{"compound": "L11 AgSbTe2", "method": "PET-OMAD-S (machine-learned potential)", "volume [Å³/atom]": 27.0, "experiment": "AgSbTe2 (P4/mmm): volume = 27.91 Å³/atom (293 K, diffraction)"}
{"compound": "BaCuGe2", "space_group": "R-3m", "method": "PET-OMat-S (machine-learned potential)", "arithmetic mean of the Voigt and Reuss shear moduli [GPa]": 25.78, "E_Hill [GPa]": 65.50, "elastic constant C11 [GPa]": 84.07, "elastic constant C12 [GPa]": 35.32, "elastic constant C13 [GPa]": 27.13, "elastic constant C33 [GPa]": 80.86}
{"compound": "scheelite LuNbO4", "space_group": "I4_1/a", "system": "biaxially strained by +1% in the (001) plane", "method": "PET-MAD-S 1.6 (machine-learned potential)", "volume [Å³/atom]": 12.0}
{"compound": "PdNb2Se6", "space_group": "C2/m", "method": "r2SCAN+rVV10", "remark": "without LO-TO splitting", "ω_max(Γ) [cm⁻¹]": 294}